First-principles data

At the optB88-vdW level, Ni2In-type barium difluoride shows an average volume per atom of 17.0 A^3/atom. In the lab, BaF2 (Fm-3m) shows a volume of 19.86 Å³/atom (diffraction). According to r²SCAN, Mg<sub>2</sub>SSe (#122) has an average volume per atom of 24.3 A^3/atom. According to PBEsol, CdBe4S4Se (I-4m2) has an average volume per atom of 16.5 A^3/atom. At the PET-MAD-S 1.6 (machine-learned potential) level, LaGaSi<sub>2</sub> (#164) shows an average volume per atom of 21.7 A^3/atom. At the PBEsol level, In<sub>2</sub>NbVO<sub>8</sub> (#3) shows an average volume per atom of 11.5 A^3/atom. At the MACE-MPA-0 (machine-learned potential) level, BiSeO (I4/mmm) shows an average volume per atom of 21.2 A^3/atom. At the r²SCAN+rVV10 level, In<sub>3</sub>AlN<sub>4</sub> (#215) (biaxial ε<sub>∥</sub> = -1%, (001) plane) shows an average volume per atom of 14.0 A^3/atom. According to PBEsol, AcAlTe2 (P21/m) has an average volume per atom of 30.1 A^3/atom.